Simulation summary

DFT-PBEsol gives Na3Li(SO4)2·6H2O (R3c) an elastic constant C33 of 54.2 GPa, an elastic constant C44 of 14.1 GPa and an elastic constant C66 of 16.7 GPa. r²SCAN0 gives rock-salt europium(II) telluride (Fm-3m) an elastic constant C33 of 90.1 GPa, an elastic constant C44 of 17.1 GPa and an elastic constant C66 of 17.1 GPa. In the lab, it shows a C44 of 16.3 GPa (77.6 K). BEEF-vdW predicts that AlB2-type scandium diboride has an elastic constant C33 of 374 GPa, an elastic constant C44 of 188 GPa and an elastic constant C66 of 225 GPa. OFR2 predicts that antifluorite sodium sulphide (Fm-3m) has an elastic constant C33 of 61.4 GPa, an elastic constant C44 of 19.1 GPa and an elastic constant C66 of 19.1 GPa. In experiments on it, the C44 is 21.3 GPa (antifluorite). r²SCANh gives B1 potassium bromide an elastic constant C33 of 38.4 GPa, an elastic constant C44 of 5.4 GPa and an elastic constant C66 of 5.4 GPa. When it is measured, the C44 is 5.2 GPa (NaCl structure, single crystal, 77 K, adiabatic). rev-vdW-DF2 predicts that rock-salt niobium monocarbide has an elastic constant C33 of 688 GPa, an elastic constant C44 of 171 GPa and an elastic constant C66 of 171 GPa. Measurements on it find a C44 of 150 GPa (rock salt, single crystal). DFT (LDA) gives rock-salt lanthanum monosulfide (Fm-3m) an elastic constant C33 of 235 GPa, an elastic constant C44 of 22.6 GPa and an elastic constant C66 of 22.6 GPa. AM05 gives perovskite potassium cobalt trifluoride an elastic constant C33 of 131 GPa, an elastic constant C44 of 29.7 GPa and an elastic constant C66 of 29.7 GPa. r²SCAN+D4 gives zinc-blende cadmium sulphide an elastic constant C33 of 74.1 GPa, an elastic constant C44 of 25.4 GPa and an elastic constant C66 of 25.4 GPa. optB88-vdW predicts that stibnite (antimony sulfide) has an elastic constant C33 of 49.2 GPa, an elastic constant C44 of 28.7 GPa and an elastic constant C66 of 6.3 GPa. BEEF-vdW gives cubic RbBH4 (F-43m) an elastic constant C33 of 27.8 GPa, an elastic constant C44 of 5.2 GPa and an elastic constant C66 of 5.2 GPa. r²SCAN+rVV10 gives scandium aluminate perovskite an elastic constant C33 of 416 GPa, an elastic constant C44 of 130 GPa and an elastic constant C66 of 171 GPa. r²SCAN+D4 gives gray arsenic an elastic constant C33 of 23.3 GPa, an elastic constant C44 of 36.2 GPa and an elastic constant C66 of 44.3 GPa. When it is measured, the C33 is 59.1 GPa (α-As), the C44 is 22.5 GPa (trigonal, single crystal, 298 K) and the C66 is 50 GPa (single crystal, ultrasonic pulse echo). PBE0 predicts that europium hexaboride (Pm-3m) has an elastic constant C33 of 446 GPa, an elastic constant C44 of 75.0 GPa and an elastic constant C66 of 75.0 GPa. Experimentally, it has a C44 of 60 GPa (single crystal, 200 K, ultrasonic). RPBE predicts that lanthanum hexaboride (Pm-3m) has an elastic constant C33 of 454 GPa, an elastic constant C44 of 84.0 GPa and an elastic constant C66 of 84.0 GPa. In experiments on it, the C44 is 90.1 GPa (single crystal, 300 K, sound velocity). AM05 predicts that diamond cubic silicon (Fd-3m) has an elastic constant C33 of 156 GPa, an elastic constant C44 of 74.2 GPa and an elastic constant C66 of 74.2 GPa. As measured, Si (Fd-3m) has a C33 of 166.1 GPa (single crystal, sample axes, axes 1 and 2 not cube axes, laser ultrasonics group velocity) and a C44 of 79.6 GPa (cubic, single crystal, 298 K). vdW-DF3-opt2 gives ferric oxychloride (Pmmn) an elastic constant C33 of 35.2 GPa, an elastic constant C44 of 13.1 GPa and an elastic constant C66 of 46.9 GPa. vdW-DF3-opt2 gives MnAl2O4 spinel (Fd-3m) an elastic constant C33 of 265 GPa, an elastic constant C44 of 92.0 GPa and an elastic constant C66 of 92.0 GPa. In experiments on MnAl2O4 (Fd-3m), the C44 is 124.9 GPa (single crystal, Brillouin scattering). BLYP predicts that EuPO4 (P21/c) has an elastic constant C33 of 122 GPa, an elastic constant C44 of 43.0 GPa and an elastic constant C66 of 41.5 GPa. AM05 gives cubic aluminum arsenide an elastic constant C33 of 107 GPa, an elastic constant C44 of 52.2 GPa and an elastic constant C66 of 52.2 GPa. In the lab, it shows a C44 of 59.5 GPa (zinc blende, 300 K). BEEF-vdW gives BaV<sub>2</sub>O<sub>6</sub>·H<sub>2</sub>O (P2<sub>1</sub>2<sub>1</sub>2<sub>1</sub>) an elastic constant C33 of 27.8 GPa, an elastic constant C44 of 11.3 GPa and an elastic constant C66 of 23.3 GPa. vdW-DF3-opt2 predicts that fcc nickel has an elastic constant C33 of 294 GPa, an elastic constant C44 of 136 GPa and an elastic constant C66 of 136 GPa. When it is measured, the C44 is 124.7 GPa (cubic, single crystal, 298 K). DFT-PBE predicts that body-centered cubic barium metal has an elastic constant C33 of 11.8 GPa, an elastic constant C44 of 10.3 GPa and an elastic constant C66 of 10.3 GPa. Experiment gives it a C44 of 9.5 GPa (300 K, inelastic neutron scattering). optB86b-vdW predicts that cubic Ru4PrP12 (Im-3, no. 204) has an elastic constant C33 of 304 GPa, an elastic constant C44 of 103 GPa and an elastic constant C66 of 103 GPa. BLYP predicts that Mg48Si34O85(OH)62 (Pm) has an elastic constant C33 of 183 GPa, an elastic constant C44 of 62.8 GPa and an elastic constant C66 of 15.5 GPa. SCAN predicts that orthorhombic perovskite neodymium scandate has an elastic constant C33 of 305 GPa, an elastic constant C44 of 91.0 GPa and an elastic constant C66 of 107 GPa. LAK gives δ′-LiAl<sub>3</sub> an elastic constant C33 of 162 GPa, an elastic constant C44 of 49.9 GPa and an elastic constant C66 of 49.9 GPa. LAK predicts that gadolinium iron borate (R32) has an elastic constant C33 of 208 GPa, an elastic constant C44 of 47.9 GPa and an elastic constant C66 of 73.2 GPa. DFT-PBE predicts that zinc-blende gallium(III) arsenide has an elastic constant C33 of 99.5 GPa, an elastic constant C44 of 51.3 GPa and an elastic constant C66 of 51.3 GPa. Measurements on it find a C44 of 59.4 GPa (at room temperature, on a single crystal). B3LYP predicts that zircon-type lutetium orthophosphate (I4<sub>1</sub>/amd) has an elastic constant C33 of 382 GPa, an elastic constant C44 of 80.9 GPa and an elastic constant C66 of 24.6 GPa. Experiment gives it a C33 of 382 GPa (Brillouin scattering), a C44 of 84.6 GPa (Brillouin scattering) and a C66 of 21.7 GPa (Brillouin scattering). PBE+D3 predicts that lanthanum zirconate (Fd-3m) has an elastic constant C33 of 270 GPa, an elastic constant C44 of 88.5 GPa and an elastic constant C66 of 88.5 GPa. r²SCAN+D4 predicts that niobium triselenide (P2<sub>1</sub>/m) has an elastic constant C33 of 86.3 GPa, an elastic constant C44 of 32.6 GPa and an elastic constant C66 of 16.2 GPa.